Computed values

Ba3GaO5 (space group I4/mcm), (101) surface by the study of adsorption in HSE06+D4 (starting from r2SCAN's structures) -> adsorption energy of H by HSE06+D4 -2.959 eV
Al5O6(BO3) (space group Cmc2_1, #36), (100) surface by r2SCAN meta-GGA -> semilocal ionisation energy 7.92 eV, semilocal electron affinity 2.29 eV
TlIn3Se4 (space group I422, #97) by r2SCAN meta-GGA -> bulk modulus 28 GPa
MgIn2GeN4 (space group I-42m, #121) by HSE06 hybrid DFT -> calculated least direct gap 1.95 eV, calculated band gap with spin-orbit coupling 1.94 eV
Ag2Al2SeS3 (space group C2, #5) by HSE06 hybrid DFT -> volume 22.2 Å³ per atom
Sr2Rh3Sn (space group R-3m, #166) by r2SCAN meta-GGA -> calculated band gap 0.00 eV
Mg2ZnAs2 (space group P3m1), start: HSE06 by G₀W₀@HSE06 (with r2SCAN's spin-orbit coupling added) -> least direct gap by G0W0 from HSE06 with spin-orbit coupling 1.73 eV, excess of the least direct gap over the band gap by G0W0 from HSE06 with spin-orbit coupling 0.28 eV
C6N16 (space group P63/m), (10-10) surface by r2SCAN+rVV10 -> surface energy 0.18 J/m²
MgV47N24 (space group Cm, #8) by DFT (PBEsol) -> shear modulus 153 GPa, Young's modulus 389 GPa
Ti3Sn2O10 (space group Cmm2, #35) by the study of doping limits (r2SCAN, against HSE06's band edges) -> n-type doping limit below the conduction-band bottom -0.02 eV, p-type doping limit above the valence-band top 1.51 eV
In3GaO6 (space group Ia-3, #206) by r2SCAN meta-GGA -> density 6.90 g/cm³, energy above competing phases 37 meV/atom, cohesive energy 4.56 eV/atom
Y4CoTe (space group P21/m) by r2SCAN+rVV10 -> net moment 0.00 μB per atom
orthorhombic CoTe2 by r2SCAN+rVV10 -> volume 22.0 Å³ per atom [measured: volume = 21.60 Å³/atom (diffraction)]
La2In3Sn3(113) surface (space group P4mm, #99) by r2SCAN meta-GGA -> surface energy 0.68 J/m²
CdIn2S4 (space group Fd-3m, #227) by r2SCAN meta-GGA -> energy of formation -0.81 eV per atom
layered alpha-LiAlO2(10-14) surface by RPBE -> adsorption energy of H by RPBE 2.21 eV